Simulation summary

CsSi [Cmcm, no. 63], (001) surface, film 7.8 angstroms in thickness | GGA-PBEsol | electron affinity 2.07 eV
Bi2Te2S, two-dimensional (2D) nanosheet | GGA-PBE | electron affinity 4.52 eV
In2AlAs2Sb [P3m1, no. 156], (11-20) surface, film 4.3 angstroms in thickness | GGA-PBEsol | electron affinity 3.67 eV
YSc2N3 [I4/mmm, no. 139], (110) surface, film 9.3 angstroms in thickness | GGA-PBE | electron affinity 3.15 eV
ordered In0.5Ga0.5S, neutral gallium vacancy (V_Ga) in a sheet, supercell of 36 atoms | HSE (remark: doubtful) | electron affinity 6.29 eV
zinc blende ZnS [F-43m, no. 216], (110) surface, film 5.7 angstroms in thickness | GGA-PBEsol | electron affinity 3.70 eV [lab value: electron affinity = 3.8 eV ((110) face, photoemission ionisation energy minus band gap)]
MoS2, neutral sulfur vacancy (V_S) in a sheet, supercell of 36 atoms | HSE | electron affinity 4.60 eV
SnSeS, (110) film, about 8 Å thick ({100} on the underlying cubic axes) | PBEsol+D3(BJ) | electron affinity 5.14 eV
chalcopyrite CuBS2, (110) surface, film 5.3 angstroms in thickness | GGA-PBE | electron affinity 4.39 eV
Bi2S3, two-dimensional (2D) nanosheet | PBE+D3(BJ) | electron affinity 5.25 eV
beta-NaAlO2, (010) surface, film 3.5 angstroms in thickness | AM05 | electron affinity 2.50 eV
Pb4SnSe5 [I4/mmm, no. 139], (100) surface, film 8.8 angstroms in thickness | GGA-PBEsol | electron affinity 3.76 eV